Compound & Space group & Case & Functional & Remark & Result & measured \\
\hline
Cd2Hg2ZnSe5 & Cm & - & revPBE0 & - & calculated band gap 1.48 eV & - \\
NbNi & P2$_{1}$/m & - & hybrid DFT (HSE06) & - & formation energy -0.10 eV atom⁻¹ & Nb6.5Ni6.5 (alloy, R-3m): formation enthalpy = -293.8 kJ/mol, or -0.2342 eV/atom (calorimetry) \\
AsCrF$_{6}$ & R-3 & - & DFT (r2SCAN) & doubtful: two programs disagree under PBEsol & cell parameter a 5.107 Å & - \\
Sc4CN & P2/m & - & optB86b-vdW & doubtful: it includes the strain energy of another functional's geometry & formation energy -0.95 eV atom⁻¹ & - \\
Ta$_{3}$NbTe$_{8}$ & R-3m & - & r2SCAN+D3(BJ) & - & calculated band gap 0.00 eV & - \\
CdSbCl & P2$_{1}$/m & - & PET-OMAD-S+D3(BJ) (machine-learned potential) & doubtful: this method may have relaxed the cell to another structure than the given one & volume per atom 27.3 Å^3/atom & - \\
TlInZnSiTe$_{4}$ & I222 & - & SevenNet-l3i5 (machine-learned potential) & - & volume per atom 32.3 Å^3/atom & - \\
K$_{6}$PbGeSe$_{6}$ & Cm & - & DFT (r2SCAN) & - & formation energy -1.12 eV atom⁻¹ & - \\
YAg4Zn2 & I4/mmm & - & r2SCAN+rVV10 & - & near-Fermi-level density of states (DOS, window half-width ≈ 0.4 eV) 0.411 states/eV per atom & - \\
ZrAu$_{4}$Ag & C2/m & - & optB88-vdW & doubtful: the cells may differ in a second way, such as a distortion that only some of them made, so their differences needn't come from the stated change & near-Fermi-level density of states (DOS, window half-width ≈ 0.2 eV) 0.465 states/eV per atom & - \\
Ti$_{3}$Ni$_{2}$Au$_{3}$ & P-62m & - & DFT (PBEsol) & without LO-TO splitting & ω$_{max}$(Γ) 250 cm-1 & - \\
GaAlP$_{2}$ & Pmn2$_{1}$ & - & DFT (PBEsol) & - & formation energy -0.49 eV atom⁻¹ & - \\
BaCaGe$_{4}$O$_{10}$ & P1 & - & rigid-ion Morse (force field) & doubtful: the cell and its end members may not have kept one structure & E$_{mix}$ (ref. CaGe$_{2}$O$_{5}$ and BaGe$_{2}$O$_{5}$, both P-1) 4.275 meV atom⁻¹ & - \\
Zn$_{4}$SSe$_{3}$ & I-42m & -1% axial strain in the [001] direction & Stillinger-Weber (force field) & - & volume per atom 22.0 Å^3/atom & - \\
InSnF$_{5}$ & Immm & +1.5% (001) biaxial strain & SevenNet-0 (machine-learned potential) & - & strain energy per atom 3.255 meV atom⁻¹; ⟨σ$_{∥}$⟩ (tension positive) 1.588 GPa & - \\
Cd2Zn3S2Te3 & R3m & at 1.5 GPa & DFT (PBEsol) & without LO-TO splitting & ω$_{max}$(Γ) 321 cm-1 & - \\
magnesium germanium nitride & R-3m & - & DFT (r2SCAN) & - & arithmetic mean of the Voigt and Reuss shear moduli 164.9 GPa; Hill Young's modulus E$_{H}$ 392.7 GPa; highest zone-center phonon frequency of the computed cell 700.0 cm-1; polycrystalline Poisson's ratio ν (Hill average) 0.191; longitudinal wave velocity of the polycrystalline aggregate 8.843 km s⁻¹; transverse sound velocity v$_{t}$ of the polycrystalline aggregate 5.466 km s⁻¹ & - \\
Ta$_{2}$CoAl$_{3}$ & R-3m & at 5 GPa & hybrid DFT (HSE06) & - & near-Fermi-level density of states (DOS, window half-width ≈ 0.2 eV) 0.494 states/eV per atom & - \\
BaSrSbCl & R3m & - & PET-MAD-S 1.6 (machine-learned potential) & without LO-TO splitting & ω$_{max}$(Γ) 137 cm-1 & - \\
ZrTiPt$_{2}$Si$_{2}$ & P-4m2 & -1.6% (100) biaxial strain & MS1 & - & strain energy per atom 8.934 meV atom⁻¹; ⟨σ$_{∥}$⟩ (tension positive) -5.109 GPa & - \\
NbSi2 & Cmcm & - & DFT (r2SCAN) & - & largest Nb–ligand distance in the first coordination shell 2.969 Å & - \\
TiSnTaSe$_{6}$ & P3m1 & (10-10) biaxial strain, ε$_{∥}$ = +2%, ε$_{⊥}$ = 0 & rVV10 & - & near-Fermi-level density of states (DOS, window half-width ≈ 0.2 eV) 0.399 states/eV per atom; strain energy per atom 5.169 meV atom⁻¹; ⟨σ$_{∥}$⟩ (tension positive) 1.588 GPa & - \\
VPd$_{2}$ & Immm & - & DFT (PBEsol) & without LO-TO splitting & ω$_{max}$(Γ) 231 cm-1 & - \\
Sr4SnGeO8 & C2/m & - & SevenNet-0 (machine-learned potential) & - & lowest zone-centre optic mode frequency (negative when imaginary) 41.83 cm-1 & - \\